First-principles data

WC predicts that trigonal LiAg (P3m1) (uniaxially strained by +2% along [11-20]) (remark: doubtful) has a strain energy per atom of 0.068 meV/atom. DFT (PBE) gives tetragonal LaIrSi3 (I4mm) a ρ0λ along c of 19.07 10⁻¹⁶ Ω m². DFT (PBEsol) predicts that beta-tungsten diphosphide (remark: doubtful: it includes the strain energy of another functional's geometry) has a formation enthalpy of -0.48 eV per atom. HSEsol predicts that hexagonal CaZnGeSe3 (P-6) has a computed bandgap of 0.00 eV. DFT (PBE) predicts that FeAlNAs (P3m1) (remark: not the ground state) has a formation enthalpy of 0.10 eV per atom. GFN1-xTB (tight binding) gives orthorhombic InGaAlP3 (Imm2) a Voigt–Reuss–Hill shear modulus of 33.66 GPa, an aggregate Young's modulus Y (VRH) of 87.37 GPa, a Poisson's ratio (Voigt–Reuss–Hill average) of 0.298, an empirically predicted hardness HV of 5.083 GPa, a polycrystalline longitudinal sound velocity of 5.665 km/s and a S-wave velocity of the polycrystalline material of 3.040 km/s. DFT (r2SCAN) gives tetragonal sodium lanthanum titanate (P4/mmm) (remark: doubtful: it includes the strain energy of another functional's geometry) a formation enthalpy of -3.38 eV per atom. DFT (r2SCAN) predicts that h-BN (P63/mmc) (-1.2% biaxial strain in the (0001) plane) has a CBM effective mass of 0.55 m0. GFN1-xTB (tight binding) gives cubic LiAg3Cl4 (P-43m) an average volume per atom of 24.6 A^3/atom. DFT (PBE) predicts that cubic Dy3Fe6Sn2 (Im-3m) has a formation enthalpy of -0.12 eV per atom. PET-OMat-S (machine-learned potential) gives hcp copper (P63/mmc) (+2.4% (11-20) biaxial strain, out-of-plane dimension fixed) a strain energy per atom of 12.65 meV/atom and a mean in-plane stress σ∥ (positive = tensile) of 6.729 GPa. HSE06@PBE predicts that monoclinic Cd3HgZn2S6 (Cm) (uniaxially strained by +2.4% along [100]) has a computed direct band gap of 1.812 eV. DFT (PBE) predicts that monoclinic InGaScAlO6 (Cm) (biaxially strained by +1.2% in the (001) plane) has a hole effective mass (harmonic mean over directions) of 2.753 m0. DFT-LDA predicts that rock-salt titanium(III) nitride (Fm-3m) (uniaxially strained by +1% along [001], zero transverse strain) has a computed bandgap of 0.00 eV. In the lab, unstrained TiN (rock-salt (B1), Fm-3m) shows a band gap of 0 eV (a metal, no gap). SevenNet-0+D3(BJ) (machine-learned potential) predicts that trigonal Bi5SbSe6 (P3m1) has a lowest zone-center optical phonon frequency (negative if imaginary) of 18.26 cm-1. PET-OMAD-S (machine-learned potential) predicts that tetragonal Be3ZnS2Se2 (I4/mmm) has a lowest zone-center optical phonon frequency (negative if imaginary) of -330.0 cm-1. DFT (PBEsol) gives orthorhombic titanium monosilicide (Cmmm) (+2.25% (001) biaxial strain, out-of-plane dimension fixed) (remark: without LO-TO splitting) a highest optical phonon frequency at Γ of 342 cm-1. PBE+U predicts that Ba3CoCrO6 (R-3c) has an average volume per atom of 14.7 A^3/atom. PBE+U gives orthorhombic GdPtSi2 (Immm) a maximum local spin moment of 6.910 μ_B. rSCAN gives orthorhombic Pb3F5Cl (Cmc21) (external pressure of 4.5 GPa) a computed bandgap of 4.16 eV. DFT (PBE) predicts that trigonal silver gallate (P3m1) has an average Fermi velocity of 1.273 10⁵ m/s. PBE+D3(BJ) gives 1T-TaS2 (P-3m1) an average volume per atom of 18.5 A^3/atom. In experiments on TaS2 (Fmm2), the volume is 35.06 Å³/atom (diffraction). PET-OMat-S (machine-learned potential) gives trigonal In2GaSb3 (P3m1) a formation enthalpy of -0.10 eV per atom. PET-OMAD-S (machine-learned potential) predicts that ZrO2 (P42/nmc) (+0.8% uniaxial strain along [100]) has a strain energy per atom of 0.512 meV/atom and a uniaxial stress (tension positive) of 1.883 GPa.